First-principles data

Formula & Symmetry & System & Theory & Remark & Result & experimental value \\
\hline
FeSe & - & sheet, -1.6% biaxial strain in its plane & GGA-PBE & doubtful & density of states within about 0.2 eV of the Fermi energy 0.733 states/eV per atom; E_strain 4.652 meV per atom; avg. in-plane σ2D (tension > 0) -1.328 N/m & - \\
BN (boron nitride) & - & freestanding sheet & LDA & - & E_vac − E_VBM 6.09 eV & - \\
monoclinic LiNbO3 (lithium metaniobate) & #12 & (001) biaxial strain, ε∥ = +2%, ε⊥ = 0 & GGA-PBE & - & mean distance to the closest neighbouring atom 1.968 Å; distance from oxygen to the closest atom in its first coordination shell 1.952 Å; maximum distance from O to its first-shell neighbors 2.129 Å & - \\
tetragonal Mg2HgSeTe2 & #119 & under biaxial strain of +3.6% in the (001) plane & GGA-PBEsol & - & lowest optical phonon frequency at Γ (imaginary shown as negative) 30.27 1/cm & - \\
CuPb2Sn2 & Ccc2 & - & LAK & doubtful: it includes the strain energy of another functional's geometry & formation enthalpy 0.23 eV atom⁻¹ & - \\
SnGe & P63/mmc & - & SevenNet-0 (machine-learned potential) & - & formation enthalpy 0.14 eV atom⁻¹ & - \\
cubic lanthanum aluminium oxide & - & ε_[111] = -1.5%, uniaxial & LDA & - & mean atomic volume 10.4 A^3/atom & unstrained LaAlO3 (Pm-3m): volume 11.11 Å³/atom (diffraction) \\
AgCu2Al & F-43m & at 3 GPa & EAM (force field) & - & mean atomic volume 14.1 A^3/atom & - \\
trigonal AlBN2 & #156 & (0001) biaxial strain, ε∥ = -3%, ε⊥ = 0 & GGA-PBEsol & - & E_strain 31.11 meV per atom; half-trace of the in-plane stress tensor (compression negative) -21.35 GPa & - \\
YCo2Ge2 & I4/mmm & - & GGA-PBEsol & - & mean atomic volume 15.3 A^3/atom & - \\
cubic perovskite barium ruthenium trioxide & #221 & - & GGA-PBE & doubtful: it includes the strain energy of another functional's geometry & formation enthalpy -1.85 eV atom⁻¹ & - \\
trigonal ordered PtS0.2Se1.2Te0.6 & #156 & (0001) biaxial strain, ε∥ = +1%, ε⊥ = 0 & r2SCAN+D3(BJ) & - & density of states within about 0.4 eV of the Fermi energy 0.316 states/eV per atom; E_strain 2.973 meV per atom; half-trace of the in-plane stress tensor (compression negative) 2.170 GPa & - \\